Computed values

| compound | symmetry | measured | method | atomic volume [Å3/atom] |
|---|---|---|---|---|
| orthorhombic ZrNb2Ge6 | C222 | - | r2SCAN | 16.8 |
| trigonal Nb2Ga3Al5Si2 | P321 | - | PBEsol | 15.5 |
| trigonal AlSi7P2 | P-3m1 | - | rev-vdW-DF2 | 20.5 |
| Mg3Zr12N16 | Im-3m | - | r2SCAN | 12.0 |
| wurtzite indium antimonide | P63mc | InSb (F-43m): volume 34.12 Å³/atom (diffraction) | HSE06 | 35.1 |
| monoclinic HfTeS | P2/m | - | r²SCAN+rVV10 | 27.0 |
| YTiRuO6 | P312 | - | r2SCAN | 12.2 |
| trigonal RaIn4Se7 | P31 | - | r2SCAN | 32.0 |
| tetragonal KLaIn4I8 | I-4 | - | r²SCAN+rVV10 | 38.6 |
| cubic Na3Li3Sb2F12 | Ia-3d | - | rev-vdW-DF2 | 13.7 |
| γ-MnS | P63mc | MnS (F-43m): volume 21.95 Å³/atom (diffraction) | r²SCAN+rVV10 | 21.1 |
| tetragonal CaLaNd2Te4 | P4/mmm | - | r2SCAN | 32.8 |
| hexagonal Ti2MoSi2N6 | P63/mmc | - | r2SCAN | 10.2 |
| cubic Sn3As4 | P-43m | - | r²SCAN+rVV10 | 27.5 |
| Zr5CoSb3 | P63/mcm | - | PBEsol | 20.0 |
| NbMoO4 | P-421m | - | HSE06 | 11.7 |
| cubic CdRh2S4 | Fd-3m | - | r2SCAN | 18.9 |
| tetragonal Pb2TiO4 | P42/mbc | - | r²SCAN+U | 16.3 |
| monoclinic Zr6BeAl3C8 | Pm | - | r²SCAN+rVV10 | 12.0 |
| cubic Na4SrBi2 | Fd-3m | - | HSE06+D3 | 29.1 |
| monoclinic Ag5Mn4Ga5CrTe15 | Cm | - | HSE06 | 31.4 |
| Ba3Ag | Pnma | - | r2SCAN | 50.2 |
| hexagonal Rb2CaSn | P63/mmc | - | HSE06+D3 | 41.9 |
| HgZn2Se3 | Cc | - | r2SCAN | 24.8 |